Computed values

Task: estimate the HSE06@PBE result for hexagonal WMoTe4 in P-6m2 (under 4.5 GPa).
Answer: theoretical VBM–CBM gap 0.84 eV

Task: estimate the RPBE result for orthorhombic silicon(IV) selenide.
Answer: me* 0.60 mₑ

Q: What does DFT (PBEsol) give for monoclinic MnNi3F8 in P2/m?
A: The maximum site-projected spin moment is 4.401 μB.

Task: estimate the DFT-LDA result for trigonal InGaSb2 in P3m1 (remark: doubtful).
Answer: C44 20.91 GPa, Voigt-Reuss-Hill Poisson ratio ν_VRH 0.287, theoretical Vickers hardness (Hv, empirical model) 3.728 GPa, longitudinal sound velocity vl (polycrystalline) 3.802 km/s, transverse sound velocity vt of the polycrystalline aggregate 2.077 km/s and θD from the mean sound velocity 219.4 K

Q: What does CHGNet 0.3.0+D3(BJ) (machine-learned potential) give for monoclinic ZrMoO5 in Pm (+1% (010) biaxial strain)?
A: The strain energy per atom is 2.243 meV per atom and the average in-plane stress (σxx + σyy)/2 (tensile > 0) is 2.429 GPa.

When unstrained Zn2NCl (Pna21) is measured, the band gap is 3.21 eV.
Q: What does PBEsol0 give for trigonal Zn2NCl in P3m1 (+2% (0001) biaxial strain)?
A: The theoretical VBM–CBM gap is 1.69 eV.

Q: What does DFT (PBEsol) give for trigonal YGa2Al3N6 in P3m1?
A: The me* is 0.26 mₑ.

In experiments on MnBr2 (P-3m1), the band gap is 5.1 eV (film, 2 layers, 1.7 K, scanning tunnelling spectroscopy).
Q: What does r2SCAN+rVV10 give for monoclinic manganese dibromide in C2/m (under 0.5 GPa)?
A: The theoretical VBM–CBM gap is 2.71 eV.